DFT results

Task: estimate the GFN1-xTB (tight binding) result for GaAl4As5 (R3m).
Answer: min. optical phonon freq. at Γ (imag. as negative) 36.33 cm-1

Task: estimate the GGA-PBE result for WZrS4 (P1).
Answer: ρ 3.984 g/cm3, average nearest-neighbour interatomic distance 2.304 Å, length of lattice vector a 8.112 Å, b-axis length 8.132 Å and lattice parameter c 11.54 Å

Q: What does GW (G0W0@LDA) give for tetragonal zirconium titanate (P-4m2)?
A: The theoretical electronic band gap is 3.91 eV.
In the lab, ZrTiO4 (alloy, Pbcn) shows a band gap of 3.65 eV (diffuse reflectance at room temperature).

Q: What does HSE06@PBE give for trigonal beryllium chloride (P-3m1)?
A: The theoretical electronic band gap is 7.19 eV.

Q: What does GGA-PBE give for rhombohedral potassium sodium niobate (R3m) (+2.4% shear strain between [0001] and [1-100])?
A: The elastic strain energy is 0.364 meV atom⁻¹ and the tangential stress is 0.455 GPa.

Q: What does PET-MAD-S 1.6 (machine-learned potential) give for orthorhombic AlBa4Sn3 (Pmm2)?
A: The E_f is -0.72 eV atom⁻¹.

Q: What does GGA-PBEsol give for cubic In3Lu (Pm-3m)?
A: The average volume per atom is 23.2 Å3/atom.
Experimentally, it has a volume of 23.59 Å³/atom (diffraction).

Task: estimate the GGA-PBE result for monoclinic GeO4Si (C2) (-4.5% uniaxial strain along [001]).
Answer: theoretical minimum vertical band gap 4.306 eV

Task: estimate the GGA-PBE result for trigonal SSe3TaW (P3m1) (+1.5% biaxial strain in the (0001) plane).
Answer: N(E) within ~0.2 eV of EF 0.443 states/eV per atom

Task: estimate the r2SCAN meta-GGA result for monoclinic AlN3ScY (Cm) (+2% uniaxial strain along [010]).
Answer: average volume per atom 11.6 Å3/atom

Task: estimate the r2SCAN+SOC result for triclinic C5HfNb2Ta2 (P1) (Cm order).
Answer: N(E) within ~0.4 eV of EF 0.299 states/eV per atom

Q: What does GGA-PBEsol give for Ba2NF (P-3m1) (+1.5% biaxial strain in the (0001) plane)?
A: The electron effective mass m* is 0.64 m_e.